{"compound": "gamma-Si3N4", "space_group": "Fd-3m", "method": "DFT-PBEsol", "theoretical band gap [eV]": 3.3, "lab value": "band gap = 5.05 eV (γ, spinel)"}
{"compound": "face-centered cubic Sb", "method": "PET-OMAD-S (machine-learned potential)", "volume [Å³/atom]": 26, "lab value": "volume = 24.49 Å³/atom (diffraction)"}
{"compound": "SnGe3Te4", "space_group": "R-3m", "method": "DFT-PBE", "bulk modulus [GPa]": 46, "lab value": "SnGe3Te4 (alloy, R3m): bulk modulus = 34 GPa (resonant ultrasound spectroscopy at room temperature)"}
{"compound": "NbW", "space_group": "I41/amd", "method": "AM05", "density of states within about 0.4 eV of the Fermi level [states/eV per atom]": 0.692}
{"compound": "monoclinic CrMnB7C", "space_group": "Pm, no. 6", "method": "DFT-r2SCAN", "density of states within about 0.2 eV of the Fermi level [states/eV per atom]": 0.258, "spin polarisation near the Fermi level [%]": 3.04, "largest spin moment on one atom [μB]": 0.724}
{"compound": "L12 Ga3Sc", "space_group": "Pm-3m, no. 221", "method": "DFT-PBE", "remark": "doubtful", "mean Fermi velocity [10⁵ m/s]": 6.375}
{"compound": "hexagonal MoW4N5", "space_group": "P-6m2, no. 187", "system": "uniaxial strain ε = +3% along [0001]", "method": "DFT-PBEsol", "density of states within about 0.2 eV of the Fermi level [states/eV per atom]": 0.567, "energy relative to the unstrained cell [meV/atom]": 15.27, "uniaxial stress, positive in tension [GPa]": 16.12}
{"compound": "Sr2Bi", "space_group": "I4/mmm", "method": "PBE+D3(BJ)", "volume [Å³/atom]": 38, "lab value": "volume = 36.98 Å³/atom (diffraction)"}
{"compound": "hexagonal TaP", "space_group": "P-6m2, no. 187", "system": "-1.2% biaxial strain parallel to (0001)", "method": "PET-OMat-S (machine-learned potential)", "remark": "without LO-TO splitting", "highest zone-center phonon [cm-1]": 367, "lab value": "unstrained TaP (non-centrosymmetric body-centred tetragonal (NbAs type), I41md): highest zone-centre phonon = 410.9 cm⁻¹ (single crystal, 300 K, polarized micro-Raman)"}
{"compound": "cubic AgAu", "space_group": "Pm-3m, no. 221", "method": "PET-OMat-S (machine-learned potential)", "energy relative to the CuPt type structure [meV/atom]": 7.97}
{"compound": "cubic FeCa2H6", "space_group": "Fm-3m, no. 225", "method": "DFT-PBE", "remark": "without LO-TO splitting", "highest zone-center phonon [cm-1]": 1714}
{"compound": "tetragonal Hf2YLiO6", "space_group": "P4/mmm, no. 123", "method": "DFT-PBE", "electron effective mass [m_e]": 0.51}